Benchmark for Sr2Cu2TeO6Br2 (P21/c)

Volume: calculated: r²SCAN 17.76 Å³/atom; r²SCAN+U 17.75 Å³/atom | lab: 17.55 Å³/atom (291 K, diffraction)